Calculated properties

With HSE06 hybrid DFT, we obtain for the (0 1 0) facet of ordered Ga0.6Al0.4P0.4Sb0.6 (Cm, No. 8) (film thickness 8.3 Å) a calculated minimum direct energy gap of 1.627 eV.

With HSE06@PBE, we obtain for the (1 1 0) facet of chalcopyrite AgGaS2 (film thickness 8.0 Å) a calculated minimum direct energy gap of 2.916 eV. In experiments on bulk AgGaS2 (chalcopyrite, I-42d), the band gap is 2.55 eV.

Calculations on a two-dimensional crystal of ordered Hf0.5Zr0.5SSe (C2/m, No. 12) (2-layer) with HSE03 yield a calculated minimum direct energy gap of 1.334 eV and a harmonic mean of the directional hole effective masses of 0.232 m₀.

With HSE06 hybrid DFT, we obtain for the (11-20) surface of SrIn2P2 (R-3m) (8.2 Å film) a calculated minimum direct energy gap of 1.022 eV.

Calculations on delafossite ScAgO2 (R-3m) with DFT-LDA yield a calculated minimum direct energy gap of 2.690 eV.

Calculations on a (010) film of ScAsTe (about 8 Å thick (on the ordered crystal's own axes), with P for the outermost As) with r2SCAN meta-GGA yield a calculated minimum direct energy gap of 0.630 eV.

With rev-vdW-DF2, we obtain for the (11-20) facet of KLi2As (R-3m, No. 166) (film thickness 11.0 Å) a calculated minimum direct energy gap of 0.401 eV.

With r²SCAN+rVV10, we obtain for Ge3Si (P21/m) a calculated minimum direct energy gap of 0.423 eV.

With MS1, we obtain for the (010) surface of Sc2Te3 (P21/m) (8.1 Å film) a calculated minimum direct energy gap of 1.363 eV.

Calculations on the (11-20) facet of Ga2Al2BAs5 (R3m, No. 160) (film thickness 7.8 Å) with r²SCAN+rVV10 yield a calculated minimum direct energy gap of 1.380 eV.

Calculations on the (1 0 0) facet of RbSnCl3 (P21/m, No. 11) (film thickness 5.5 Å) with DFT (PBEsol) yield a calculated minimum direct energy gap of 3.428 eV.

With r2SCAN meta-GGA, we obtain for the (1 0 0) facet of NiSi2P3 (Imm2, No. 44) (film thickness 7.0 Å) (remark: doubtful: the gap is so narrow that the bands may be crossed or inverted) a calculated minimum direct energy gap of 0.110 eV.

Calculations on Sn2GeS2Se4 (C2/m, No. 12) with HSE06+D3 yield a calculated minimum direct energy gap of 1.164 eV.

With HISS, we obtain for the (1 0 1) facet of MgZrN2 (I41/amd, No. 141) (film thickness 12.0 Å) a calculated minimum direct energy gap of 2.817 eV.

With HSE12s, we obtain for the (10-10) facet of Na6OTe2 (P-3m1, No. 164) (film thickness 17.6 Å) a calculated minimum direct energy gap of 2.063 eV.

Calculations on the (1 0 0) facet of Ba2InO3F (P4/nmm, No. 129) (film thickness 10.4 Å) with HSE06 hybrid DFT yield a calculated minimum direct energy gap of 3.196 eV.

With HSE06@PBE, we obtain for a two-dimensional crystal of 4H-PbI2 (3-layer) a calculated minimum direct energy gap of 3.013 eV. Experiment gives PbI2 (P63mc) an optical gap of 2.58 eV (nanostructure, 3 layers, 3 nm, 4 K, exciton photoluminescence peak wavelength).

With DFT-LDA, we obtain for the (0 1 0) facet of ordered In0.5Ga1.5NAs (Cm, No. 8) (film thickness 9.0 Å) a calculated minimum direct energy gap of 0.339 eV.

Calculations on the (100) surface of HPN2 (P212121) (7.0 Å film) with HSE06 hybrid DFT yield a calculated minimum direct energy gap of 3.079 eV.

Calculations on the (1 1 0) facet of beta-cristobalite-type GeO2 (I-42d, No. 122) (film thickness 7.2 Å) with SCAN yield a calculated minimum direct energy gap of 2.849 eV. Measurements on bulk GeO2 (rutile, P42/mnm) find a band gap of 4.68 eV (10 K, optical absorption).

Calculations on the (0 0 1) facet of InAs (P42/mnm, No. 136) (film thickness 6.5 Å) with rSCAN yield a calculated minimum direct energy gap of 0.403 eV. Experiment gives bulk InAs (cubic, F-43m) a band gap of 0.35 eV (293 K).

With HSEsol, we obtain for a two-dimensional crystal of In2S3 (Cmc21, No. 36) (2-layer) a calculated minimum direct energy gap of 2.598 eV. Experimentally, bulk In2S3 (β, I41/amd) has a smallest direct gap of 2.03 eV (300 K, optical).

Calculations on TiCl2 (R3m) with DFT-LDA yield a calculated minimum direct energy gap of 1.010 eV.

Calculations on the (11-20) facet of InAlO3 (R3c, No. 161) (film thickness 5.1 Å) with r2SCAN meta-GGA yield a calculated minimum direct energy gap of 2.177 eV.

Calculations on the (11-20) facet of TiSiC2 (R3m, No. 160) (film thickness 7.9 Å) with DFT (PBEsol) (remark: doubtful: the gap is so narrow that the bands may be crossed or inverted) yield a calculated minimum direct energy gap of 0.031 eV.

Calculations on the (11-20) facet of ordered Mg0.2Cd0.6Zn0.2Te (R3m, No. 160) (film thickness 9.0 Å) with DFT (PBEsol) yield a calculated minimum direct energy gap of 1.665 eV.

With evGW0@PBEsol, we obtain for a sheet of WMoSe2Te2 (Cm) (2 layers) a calculated minimum direct energy gap of 1.638 eV.

With HSE06 hybrid DFT, we obtain for the (0 0 1) facet of Sc4O5 (I4/m, No. 87) (film thickness 4.3 Å) a calculated minimum direct energy gap of 0.495 eV.

Calculations on tetragonal scheelite LuNbO4 with HISS yield a calculated minimum direct energy gap of 6.391 eV.

Calculations on a two-dimensional crystal of YSiTe3 (P-31m, No. 162) (3-layer) with r²SCAN+rVV10 yield a calculated minimum direct energy gap of 1.303 eV.

Calculations on a two-dimensional crystal of Sn3Se3S (P21/m, No. 11) (2-layer) with HISS yield a calculated minimum direct energy gap of 0.808 eV.

Calculations on Bi3Sb3S4Te5 (P1, No. 1) with r²SCAN+D3(BJ) yield a calculated minimum direct energy gap of 0.816 eV.